ordered Sr0.5Ca0.5TaO3 [Imm2], -1.2% isotropic strain within the (001) plane; LDA; DOS near E_F (about ±0.2 eV): 0.269 states/eV per atom
MoSSe [P-6m2], +6.75% shear strain between [11-20] and [1-100]; GW (G₀W₀@PBE); theoretical bandgap energy: 1.1 eV; vs experiment: MoSSe (P3m1): optical gap = 1.68 eV (film, 1 layer, photoluminescence)
CdZn2O3 [P63mc], +2.4% uniaxial strain along [0001]; optB88-vdW; lowest optical phonon frequency at Γ (imaginary shown as negative): 20.00 cm-1
Cd3SeTe2 [P3m1], at 4.5 GPa; HSE06@PBE; theoretical minimum vertical band gap: 1.192 eV
MoSeTe [P63mc], at 8 gigapascals; MS2; reciprocal of the direction-averaged inverse hole effective mass: 0.919 m₀
aluminium nitride [P63/mmc], -0.75% [11-20] uniaxial strain; GW (G₀W₀@PBE); theoretical minimum vertical band gap: 6.769 eV; vs experiment: AlN (F-43m): smallest direct gap = 5.93 eV (film, spectroscopic ellipsometry)
InGa3Sb4 [P-43m], -2.25% biaxial strain in the (111) plane; RPBE; volume per atom: 32 Å³/atom
CdSiO3 [Cm]; SevenNet-0 (machine-learned potential); volume per atom: 12 Å³/atom; vs experiment: CdSiO3 (P21/c): volume = 12.62 Å³/atom (293 K, diffraction)